According to MACE-MPA-0 (machine-learned potential), tetragonal ordered Ge0.5Si0.5O2 (I41md) has a volume of 8.9 Å³/atom.

According to LDA, trigonal Mg2ZnO3 (P-3m1) (+3% strain along the [0001] axis, no transverse cell relaxation) has a hole mass (harmonic mean over directions) of 1.056 m_e.

According to GGA-PBEsol, rhombohedral ordered CdS0.6Se0.2Te0.2 (R3m) has a lattice constant a of 4.247 Å, a lattice constant c of 52.25 Å, a density of 5.278 g/cm³ and a mean distance to the nearest neighbour of 2.571 Å.

At the PET-MAD-S 1.6 (machine-learned potential) level, rhombohedral CdBe4S5 (R3m) shows a lowest optical phonon at the zone centre (negative if imaginary) of 51.11 cm⁻¹.

At the WC level, Co5Ni2SiGe3 (P-6m2) (remark: doubtful: it includes the strain energy of another functional's geometry) shows a formation energy of -0.23 eV/atom.

In the lab, Cu2HgI4 (I-42m) shows a band gap of 1.96 eV (film, optical measurement). According to PBEsol0, β-Cu2HgI4 (I-42m) has a calculated smallest direct gap of 2.125 eV.

According to MACE-MPA-0 (machine-learned potential), tetragonal Fe6CoPd5 (P4/mmm) has a formation energy of -0.02 eV/atom.

At the MACE-MPA-0 (machine-learned potential) level, IrZr (Pm-3m) shows a formation energy of -0.76 eV/atom.

At the r²SCAN level, monoclinic ordered Hf0.5Ti0.5MoC2 (C2/m) (uniaxially strained by -3% along [010]) shows a longest distance from C to its first shell of neighbours of 2.357 Å and a mean transverse strain of 0.714 %.

According to GGA-PBE, trigonal ordered Mg0.5Zn0.5O (P3m1) (33% unlike-species pairs, P3m1 ordering) has an energy relative to the P3m1 order with 17% unlike pairs of -2.226 meV/atom.

In the lab, BaNbO3 (Pm-3m) shows a volume of 13.18 Å³/atom (diffraction). At the SevenNet-l3i5 (machine-learned potential) level, hexagonal BaNbO3 (P63/mmc) shows a volume of 15.1 Å³/atom.

In the lab, unstrained Li3VO4 (Pmn21) shows an optical gap of 3.87 eV (single crystal, UV-visible transmission edge). At the GGA-PBE level, β-lithium orthovanadate (+0.75% (001) biaxial strain) shows a calculated band gap of 3.92 eV.

At the HSE level, monoclinic AgAlB4C4 (P2/m) shows a calculated band gap of 0.69 eV.

In the lab, PdSi (Pnma) shows a formation enthalpy of -57.8 kJ/mol. At the AM05 level, cubic palladium monosilicide (P213) (remark: doubtful: it includes the strain energy of another functional's geometry) shows a formation energy of -0.48 eV/atom.

According to GGA-PBEsol, orthorhombic ordered AgInSe0.5Te1.5 (Amm2) has a calculated band gap of 0.00 eV.

At the r²SCAN level, monoclinic TaVSe5 (Pm) shows a density of states within about 0.2 eV of the Fermi level of 0.555 states/eV per atom.

At the MACE-MPA-0 (machine-learned potential) level, tetragonal Mg2Tl3As3 (P4mm) (remark: doubtful: it relaxed to a cell whose proportions differ from the given one's by over 8%; without LO-TO splitting) shows a highest zone-center phonon of 208 cm-1.

According to PBE+D3, rhombohedral ordered CdS0.8Se0.2 (R3m) (+1.6% (10-10) biaxial strain) has a calculated smallest direct gap of 0.618 eV.

According to GGA-PBE, monoclinic rubidium molybdate (C2/m) (+2.25% strain along the [100] axis, no transverse cell relaxation) has a calculated band gap of 4.36 eV.

At the GGA-PBE level, SnGe4Te5 (Cm) (-1.2% biaxial strain in the (001) plane) shows an electron effective mass of 0.22 m_e.

According to GGA-PBE, orthorhombic TaNb2N3 (Immm) has a volume of 10.8 Å³/atom.

According to GGA-PBEsol, tetragonal Hf5Co4Ni (P4/mmm) (+3% (001) biaxial strain) has a volume of 15.5 Å³/atom.

According to GGA-PBE, La2O2Se (P-3m1) has a calculated smallest direct gap of 2.534 eV.

At the LDA level, grattarolaite (Fe3PO7) (R3m) (-1.2% biaxial strain in the (0001) plane) (remark: not the ground state) shows a magnetic moment of 1.36 μB/atom.